{"compound": "MgAl2O4", "space_group": "I41/amd, tetragonal", "method": "HSE06", "computed energy band gap [eV]": 6.6}
{"compound": "LiBaPd", "space_group": "Pnma, orthorhombic", "system": "(103) surface plane", "method": "r2SCAN", "WF [eV]": 2.6}
{"compound": "Nb2CSe2", "space_group": "P63mc, hexagonal", "method": "r²SCAN+rVV10", "interlayer sliding barrier [meV/Å^2]": 2.44, "interlayer slip barrier (harder-to-shear interface if there are two) [meV/Å^2]": 2.44}
{"compound": "MnGaAl2", "space_group": "I4/mmm, tetragonal", "method": "r2SCAN", "K_0 [GPa]": 86}
{"compound": "LaNiAl", "space_group": "P-62m", "system": "(21-31) surface, no spin", "method": "r2SCAN", "surface energy per unit area [J/m^2]": 1.2}
{"compound": "Sc6As5Te", "space_group": "C2/m", "method": "r2SCAN", "K_0 [GPa]": 88}
{"compound": "W9Tc11Zn3Si37", "space_group": "P4mm, tetragonal", "method": "r2SCAN", "K_0 [GPa]": 227}
{"compound": "YNi3Cu2", "space_group": "P6/mmm, hexagonal", "method": "r2SCAN", "K_0 [GPa]": 152}
{"compound": "SnV2Br6", "space_group": "C2/m", "method": "HSE06", "computed energy band gap [eV]": 2.3}
{"compound": "Ti7Sn16TeO48", "space_group": "Fmmm, orthorhombic", "method": "HSE06", "computed E_g (with SOC) [eV]": 1.86, "density [g/cc]": 6.22, "E_hull (compound itself excluded from the hull) [meV per atom]": 57}
{"compound": "Ba4Sr5Mn8TiO27", "space_group": "R-3m, rhombohedral", "method": "r2SCAN", "E_form [eV per atom]": -2.7}
{"compound": "La2O3", "space_group": "P63mc, hexagonal", "method": "HSE06", "computed energy band gap [eV]": 5.2, "measured": "La2O3 (P-3m1): band gap 5.4 eV (single crystal, optical absorption edge)"}
{"compound": "Ag2AlBSe4", "space_group": "I-4, tetragonal", "method": "r²SCAN+rVV10", "E_form [eV per atom]": -0.4}
{"compound": "KCu2O2", "space_group": "I41/amd", "method": "r2SCAN", "density [g/cc]": 4.00, "E_hull (compound itself excluded from the hull) [meV per atom]": 86, "cohesive energy E_c [eV per atom]": 3.74, "Fermi-level density of states [per eV per atom]": 0.51}
{"compound": "Sc3RhS6", "space_group": "Fdd2, orthorhombic", "method": "r²SCAN+rVV10", "computed energy band gap [eV]": 1.6}
{"compound": "TlCa7W8O32", "space_group": "P-4, tetragonal", "method": "r²SCAN+U+rVV10", "max. atomic moment [μ_B]": 0.26, "volume magnetization μ_0M [T]": 0.00, "energy of the lowest non-ferromagnetic order relative to the ferromagnetic state [meV per magnetic atom]": -8}
{"compound": "V2W9Sn", "space_group": "I4/mmm, tetragonal", "method": "r2SCAN", "remark": "the magnetic order is undecided", "max. atomic moment [μ_B]": 1.12, "volume magnetization μ_0M [T]": 0.00, "spin polarization ratio at the Fermi energy (absolute value) [%]": 0.00, "energy of the lowest non-ferromagnetic order relative to the ferromagnetic state [meV per magnetic atom]": -2}
{"compound": "HfVO4", "space_group": "C2/m, monoclinic", "method": "r2SCAN", "remark": "the magnetic order is undecided", "max. atomic moment [μ_B]": 0.79, "volume magnetization μ_0M [T]": 0.16, "energy of the lowest non-ferromagnetic order relative to the ferromagnetic state [meV per magnetic atom]": 1}
{"compound": "CsPb26Se26F", "space_group": "R3m, rhombohedral", "method": "HSEsol", "computed energy band gap [eV]": 0.9}
{"compound": "Sc3SiSe2", "space_group": "C2/c, monoclinic", "method": "r²SCAN+rVV10", "K_0 [GPa]": 87}
{"compound": "CaSnGe", "space_group": "Cmcm", "method": "HSE06", "computed energy band gap [eV]": 0.0}
{"compound": "MnHPO3·H2O", "space_group": "Cc, monoclinic", "method": "r²SCAN+U+rVV10", "G-modulus [GPa]": 12, "E [GPa]": 31}
{"compound": "Sr2Cd2As3", "space_group": "C2/m", "method": "r²SCAN+rVV10", "magnetic moment per atom [μ_B/atom]": 0.0}
{"compound": "Cu4Al4TeS7", "space_group": "Amm2, orthorhombic", "system": "no spin", "method": "r2SCAN", "cell volume per atom [Å3/atom]": 19}
{"compound": "Zr2NbGe2", "space_group": "P4/mbm", "method": "r2SCAN", "magnetic moment per atom [μ_B/atom]": 0.0}
{"compound": "SrCaLa2Sb2Te2", "space_group": "I4/mmm, tetragonal", "method": "r2SCAN", "magnetic moment per atom [μ_B/atom]": 0.0}
{"compound": "Hg32Be7TcSe40", "space_group": "P-4", "method": "r²SCAN+rVV10", "computed energy band gap [eV]": 0.0}
{"compound": "high-temperature clinoenstatite (MgSiO3)", "space_group": "C2/c", "method": "r2SCAN", "G-modulus [GPa]": 68, "E [GPa]": 172, "measured": "MgSiO3 (orthorhombic perovskite (Pbnm), Pnma): shear modulus 175 GPa (300 K, Brillouin light scattering); MgSiO3 (phase not stated): Young's modulus 90 GPa (ceramic)"}
{"compound": "Cu4Se3", "space_group": "P63/m, hexagonal", "system": "(0001) surface plane", "method": "r2SCAN", "WF [eV]": 5.2}
{"compound": "Hg2ZnS3", "space_group": "Cmc21", "system": "interstitial H", "method": "the study of a defect (r²SCAN, against HSE06's band edges)", "defect formation energy at mid-gap under the most favorable growth conditions [eV]": 0.77}
{"compound": "Ir2Ga2Sn", "space_group": "Pbcn", "method": "r2SCAN", "magnetic moment per atom [μ_B/atom]": 0.0}
{"compound": "AgMgF3", "space_group": "Pnma, orthorhombic", "method": "r²SCAN+rVV10", "magnetic moment per atom [μ_B/atom]": 0.0}